Simulation summary

* ZnAs (space group Pbca): r2SCAN lattice constant b 7.234 Å; vs experiment: a = 5.677, b = 7.28, c = 7.559 Å (X-ray diffraction, on the paper's own axes)
* post-perovskite IrCaO3: r2SCAN lattice constant b 9.776 Å, lattice constant c 7.294 Å; vs experiment: a = 3.147, b = 9.863, c = 7.299 Å (post-perovskite, Cmcm setting, quoted from earlier work, on the paper's own axes)
* monoclinic Al2SrO4: HSE06 lattice constant b 8.829 Å, cell angle β 93.53 degrees; vs experiment: a = 8.447, b = 8.816, c = 5.163 Å (diffraction, on the paper's own axes)
* Mn3B4 (space group Immm): PBEsol lattice constant b 2.933 Å, lattice constant c 12.557 Å; vs experiment: a = 2.96, b = 3.032, c = 12.86 Å (diffraction, on the paper's own axes)
* orthorhombic Ba2SiO4: HSE06 lattice constant b 5.807 Å, lattice constant c 10.290 Å; vs experiment: a = 7.513, b = 5.772, c = 10.225 Å (diffraction, on the paper's own axes)
* Mo2S3 (space group No. 11): r2SCAN lattice constant b 3.214 Å, lattice constant c 8.701 Å, cell angle β 102.56 degrees
* Na2Be4(B2O5)(BO3)2 (space group P1): HSE06 lattice constant b 12.827 Å, lattice constant c 15.245 Å, cell angle α 89.94 degrees, cell angle β 89.98 degrees, cell angle γ 69.77 degrees
* Ta3N5 (space group Cmcm): PBE lattice constant b 10.305 Å, lattice constant c 10.339 Å; vs experiment: a = 3.893, b = 10.264, c = 10.264 Å (diffraction, on the paper's own axes)
* MgB4 (space group Pnma): r2SCAN lattice constant b 4.383 Å, lattice constant c 7.401 Å; vs experiment: a = 5.464, b = 4.428, c = 7.472 Å (diffraction, on the paper's own axes)
* HgYCsSe3 (space group No. 63): r2SCAN lattice constant b 16.128 Å, lattice constant c 11.118 Å; vs experiment: a = 4.223, b = 15.839, c = 10.997 Å (153 K, diffraction, on the paper's own axes)
* InBa2SbSe5 (space group No. 36): r2SCAN lattice constant b 19.222 Å, lattice constant c 13.270 Å; vs experiment: a = 4.305, b = 18.968, c = 13.034 Å (153 K, diffraction, on the paper's own axes)
* SrB4O7 (space group No. 31): PBE lattice constant b 4.469 Å, lattice constant c 4.278 Å; vs experiment: a = 10.711, b = 4.427, c = 4.235 Å (diffraction, on the paper's own axes)